Simulation summary

[PBE0] ordered LaTa0.5Nb0.5O4 (P2), -0.5% [001] uniaxial strain: theoretical E_g (direct) = 6.037 eV
[GW (G0W0@PBE)] CsPbCl3 (R3m), -0.5% biaxial strain in the (0001) plane: theoretical E_g (direct) = 3.172 eV
[HSE06@PBE] MgZn3O4 (Pm): theoretical E_g (direct) = 3.005 eV; vs measured: Mg0.25Zn0.75O (alloy, wurtzite, P63mc): band gap 3.8 eV (film, 300 K, optical absorption)
[HSE06@PBE] ordered SnS1.25Se0.75 (Cm), (001) biaxial strain, ε = -3%: theoretical E_g (direct) = 1.094 eV; vs measured: unstrained SnS1.25Se0.75 (alloy, P-3m1): optical gap 1.71 eV (300 K, piezoreflectance)